According to HSE06, rocksalt CdTe (-0.8% uniaxial strain along [001]) has an atomic volume of 27.9 A^3/atom. Experimentally, unstrained CdTe (F-43m) has a volume of 34.01 Å³/atom (diffraction).
At the SevenNet-0 (machine-learned potential) level, tetragonal CoPd4Ni2Cu (P4mm) (+1% biaxial strain in the (001) plane) shows an atomic volume of 13.5 A^3/atom.
According to rev-vdW-DF2, pyrite-type PtP2 has an atomic volume of 15.9 A^3/atom. In the lab, PtP2 (Pa-3) shows a volume of 15.40 Å³/atom (diffraction).
According to PBEsol, BiAs3Se6 (P21/m) has an atomic volume of 24.6 A^3/atom.
At the MS1 level, orthorhombic U3O8 (Cmmm) shows an atomic volume of 15.1 A^3/atom. Experiment gives U3O8 (C222) a volume of 15.08 Å³/atom (diffraction).
According to r2SCAN, cubic LiNbIrAl (F-43m) has an atomic volume of 14.5 A^3/atom.
At the PBEsol level, AuAgCl6 (P312) (+1.5% biaxial strain in the (0001) plane) shows an atomic volume of 23.0 A^3/atom.
At the vdW-DF-cx level, tetragonal KScRu2O6 (P4/mmm) (at 6 GPa) shows an atomic volume of 11.2 A^3/atom.